* B3 AlSb, +0.5% [111] uniaxial strain: MACE-MPA-0 (machine-learned potential) strain energy 0.187 meV per atom, uniaxial stress (tension positive) 0.404 GPa
* LiFeP in P4/nmm, +1.5% uniaxial strain along [110]: PET-OMAD-S (machine-learned potential) mean atomic volume 13.0 Å^3/atom
* Ni2NH in P-4m2, No. 115: PET-OMAD-S (machine-learned potential) B_0 176 GPa
* ScN in Fm-3m, on the lattice of InN: DFT (PBE) B_0 115 GPa; vs lab value: ScN (Fm-3m): bulk modulus 221 GPa (powder, synchrotron XRD in a diamond anvil cell to 53.9 GPa)
* intermetallic Mg16GdAl12 in R3m, No. 160: PBE+U maximum spin magnetic moment on a single atom 6.970 μB
* niobium sulfide (Nb5S8), atomically thin sheet, +3.2% in-plane biaxial strain: RPBE density of states within about 0.2 eV of the Fermi energy 0.460 states/eV per atom
* AsGaAlP3 in P3m1, No. 156, at the lattice parameters of InGaAlP3: DFT (PBE) density of states within about 0.2 eV of the Fermi energy 0.198 states/eV per atom
* cadmium tin zinc oxide (CdSn3Zn2O6) in P4mm, No. 99: PBE+D3(BJ) formation enthalpy -1.11 eV atom⁻¹